Computed values

wurtzite ZnS, under biaxial strain of -3% in the (11-20) plane / HSE06@PBE / calculated VBM–CBM gap: 3.6 eV [expt.: unstrained ZnS (2H, P63mc): band gap 3.91 eV (2 K, gap at Gamma)]
Sc3BTl (Pm-3m) / PBEsol / calculated VBM–CBM gap: 0.0 eV
antiperovskite MgCNi<sub>3</sub>, under biaxial strain of +2% in the (001) plane / r2SCAN+rVV10 / calculated VBM–CBM gap: 0.0 eV [expt.: unstrained MgCNi3 (Pm-3m): band gap 0 eV (a metal, no gap)]
InGaO<sub>3</sub> II / HSE06@PBE / calculated VBM–CBM gap: 3.1 eV [expt.: InGaO3 (β-Ga2O3 type, C2/m): band gap 3.3 eV (approximate)]
BeZnSe<sub>2</sub> (R3m, rhombohedral), under biaxial strain of +1% in the (0001) plane / r²SCAN / calculated VBM–CBM gap: 2.9 eV
HfZrC<sub>2</sub> (P4/nmm, tetragonal) / r²SCAN / calculated VBM–CBM gap: 0.0 eV
CaC2-I (I4/mmm), -1.5% uniaxial strain along [110] / PBEsol+D3 / calculated VBM–CBM gap: 0.8 eV
hexagonal La<sub>2</sub>O<sub>2</sub>S (P-3m1, trigonal), (0001) biaxial strain, ε<sub>∥</sub> = +4.5%, ε<sub>⊥</sub> = 0 / HSE06@PBE / calculated VBM–CBM gap: 4.4 eV
GaSb-I, uniaxial strain ∥ [111]: +1.5% / AM05 / calculated VBM–CBM gap: 0.0 eV [expt.: unstrained GaSb (F-43m): band gap 0.67 eV (298 K)]
α-GeTe (R3m, rhombohedral), under biaxial strain of +2% in the (0001) plane / PBE0@PBE / calculated VBM–CBM gap: 1.4 eV [expt.: unstrained GeTe (distorted rock salt, R3m): band gap 0.6 eV]
ZB GaAs, uniaxial strain ∥ [110]: +1.2% / GW (G0W0@PBE) / calculated VBM–CBM gap: 1.1 eV [expt.: unstrained GaAs (zincblende, F-43m): band gap 1.42 eV (300 K, spectroscopic ellipsometry)]
TaP (I4<sub>1</sub>md, tetragonal) / PBE / calculated VBM–CBM gap: 0.0 eV [expt.: band gap 0 eV (metallic, no gap)]
NaNCS (R3m) / HSE06@PBE / calculated VBM–CBM gap: 4.9 eV
Ba<sub>2</sub>N (R-3m, rhombohedral), under 0.5 GPa pressure / PBEsol / calculated VBM–CBM gap: 0.0 eV [expt.: Ba2N (R-3m) at ambient pressure: band gap 0 eV (metallic, no gap)]
TiO (P-6m2, hexagonal) / PBE / calculated VBM–CBM gap: 0.0 eV
Sc<sub>2</sub>TiB<sub>6</sub> (R-3m, rhombohedral) / PBEsol / calculated VBM–CBM gap: 0.0 eV
Mg<sub>2</sub>SiGeO<sub>6</sub> (R3, rhombohedral) / LDA / calculated VBM–CBM gap: 5.0 eV
hexagonal La<sub>2</sub>O<sub>3</sub> / GW (G0W0@PBE) / calculated VBM–CBM gap: 5.4 eV [expt.: band gap 6.0 eV (indirect, approximate)]
LiPbF3 (Pm-3m) / HSE06 / calculated VBM–CBM gap: 5.2 eV
GaB<sub>2</sub>N<sub>2</sub>P (I-4m2, tetragonal), under biaxial strain of +2.4% in the (001) plane / HSE03 / calculated VBM–CBM gap: 1.6 eV
Li2AuGa (F-43m) / PBEsol / calculated VBM–CBM gap: 0.0 eV
BeTe (F-43m, cubic), under 6 GPa pressure / PBEsol / calculated VBM–CBM gap: 1.6 eV [expt.: BeTe (zinc blende, F-43m) at ambient pressure: band gap 2.8 eV (300 K, indirect, optical reflection)]
NbTi<sub>3</sub>N<sub>4</sub> (P4/mmm, tetragonal) / r²SCAN / calculated VBM–CBM gap: 0.0 eV
B2NP (P3m1), +0.8% uniaxial strain along [1-100] / HSE06@PBE / calculated VBM–CBM gap: 1.1 eV
cubic KTaO<sub>3</sub>, under biaxial strain of -1.2% in the (001) plane / GW (G0W0@PBE) / calculated VBM–CBM gap: 3.4 eV [expt.: KTaO3 (Pm-3m): band gap 3.5 eV (n-type)]
TaTiAl6 (Cmmm) / RPBE / calculated VBM–CBM gap: 0.0 eV
Sn2GeSi (P-4m2), +3.6% biaxial strain in the (001) plane / r²SCAN / calculated VBM–CBM gap: 0.0 eV
cubic BAs, under 10 GPa pressure / GW (G0W0@PBE) / calculated VBM–CBM gap: 1.7 eV [expt.: BAs (cubic (zinc blende), F-43m) at ambient pressure: band gap 1.82 eV (single crystal, 300 K, UV-visible absorption)]
half-Heusler TiPtGe, under 3 GPa pressure / GW (G0W0@PBEsol) / calculated VBM–CBM gap: 1.3 eV
rhombohedral RbLaSe2 (#166), constrained to the RbLaS2 lattice / HSEsol / calculated VBM–CBM gap: 2.7 eV
cubic VFeSb, lattice parameters set to NbFeSb values / WC / calculated VBM–CBM gap: 0.3 eV
In<sub>2</sub>AlAs<sub>3</sub> (P3m1, trigonal) / PBE0 / calculated VBM–CBM gap: 1.5 eV